Calculated properties

1. MoWS2Se2 (P3m1): PBE+D3(BJ) mean atomic volume 18 Å³/atom
2. Bi3AlO6 (R3), (0001) in-plane biaxial strain of +1.5%: DFT-PBE mean atomic volume 15 Å³/atom
3. LaYSc2O6 (R3): DFT-PBEsol mean atomic volume 14 Å³/atom
4. Hf2Zr2C3P (R-3m): DFT-PBEsol mean atomic volume 14 Å³/atom
5. LaNdH6 (R-3m): DFT (LDA) mean atomic volume 10 Å³/atom
6. rock-salt ZnO (Fm-3m), started as C2/c: MACE-MPA-0 (machine-learned potential) mean atomic volume 10 Å³/atom; vs expt.: ZnO (P63mc): volume 11.90 Å³/atom (293 K, diffraction)
7. MgMn4O8 (R-3m), no spin: DFT-PBEsol mean atomic volume 10 Å³/atom
8. Mo3Fe3Sn2 (Amm2), uniaxial strain ∥ [001]: -2.4%: MACE-MPA-0 (machine-learned potential) mean atomic volume 15 Å³/atom
9. body-centered cubic Na: DFT-PBEsol mean atomic volume 36 Å³/atom; vs expt.: volume 39.49 Å³/atom (293 K, diffraction)
10. W3NbSSe7 (P3m1): PBE+D3(BJ) mean atomic volume 20 Å³/atom
11. Y3ScCu4 (Im-3m), (111) in-plane biaxial strain of -0.5%: DFT-PBE mean atomic volume 20 Å³/atom
12. Ta6AgAl (Pm-3), -0.75% biaxial strain in the (001) plane: EAM (force field) mean atomic volume 18 Å³/atom